Simulation summary

PdTl2F6 (Fm-3m) by DFT (LDA) -> calculated minimum direct band gap 1.494 eV
TiRuCoGa (F-43m) by DFT-HSE06 (remark: doubtful) -> calculated minimum direct band gap 0.461 eV
MgTe (F-43m), +1.6% biaxial strain in the (001) plane by DFT-PBEsol -> calculated minimum direct band gap 2.240 eV [lab value: unstrained MgTe (F-43m): band gap = 3.6 eV]
BaMgSe2 (Cmcm), on the lattice of BaMgS2 by GW (G₀W₀@PBEsol) -> calculated minimum direct band gap 2.876 eV
BCl (P42/nmc), at 1.5 GPa by TASK -> calculated minimum direct band gap 3.928 eV
In2SSe2 (Cc) by DFT-PBEsol -> calculated minimum direct band gap 0.860 eV
ZnAl6SnN8 (P-42m) by HISS -> calculated minimum direct band gap 4.256 eV
CsAgSeF6 (P312), at the lattice parameters of CsKSeF6 by DFT-HSE06 -> calculated minimum direct band gap 5.517 eV
CdB2SiO6 (R-3), on the lattice of CdB2GeO6 by DFT-r2SCAN -> calculated minimum direct band gap 4.613 eV
BS (P-3m1) by r2SCAN+rVV10 -> calculated minimum direct band gap 3.454 eV
SrH2GeO2BrCl (Cm) by DD-r2SCANH -> calculated minimum direct band gap 5.094 eV
Cs2K2OAt2 (I4/mmm), at the lattice parameters of Cs2Rb2OAt2 by DFT-HSE06 -> calculated minimum direct band gap 2.162 eV
BaPb2V6O18 (C2) by DFT-r2SCAN -> calculated minimum direct band gap 2.917 eV
Zn2In2O5 (R3m) by DFT-HSE06 -> calculated minimum direct band gap 2.469 eV
hexagonal perovskite BaNiO3, (10-10) in-plane biaxial strain of -1.5% by DFT-HSE06 -> calculated minimum direct band gap 3.161 eV
RbMg3ZnPAs2 (Pmm2) by LAK -> calculated minimum direct band gap 1.706 eV
Rb3YBr6 (R-3) by DFT-HSE06 -> calculated minimum direct band gap 5.647 eV
CsNO2 (Cm) by DD-PBE0 -> calculated minimum direct band gap 7.644 eV
LiInTe2 (P-3m1), at 6 GPa by PBE0+SOC -> calculated minimum direct band gap 2.249 eV [lab value: LiInTe2 (chalcopyrite, I-42d) at ambient pressure: band gap = 1.46 eV]
ordered Mg0.75Zn0.25Se (R-3m) by RS-DDH -> calculated minimum direct band gap 2.228 eV
Mg3Zn3S2Te3Se (Cm), under uniaxial strain of +2% in the [010] direction, other dimensions fixed by DFT-HSE06 -> calculated minimum direct band gap 2.465 eV
GaAl2N3 (P6_3mc), under 16 GPa by DFT (LDA) -> calculated minimum direct band gap 3.785 eV [lab value: GaAl2N3 (alloy, P63mc): band gap = 4.87 eV (film, optical transmittance and reflectance)]
wurtzite Si0.5Ge0.5, under biaxial strain of +2.4% in the (0001) plane, other dimensions fixed by DFT-HSE06 -> calculated minimum direct band gap 0.736 eV
AgSeO3 (P2_1/m) by DFT-r2SCAN -> calculated minimum direct band gap 1.181 eV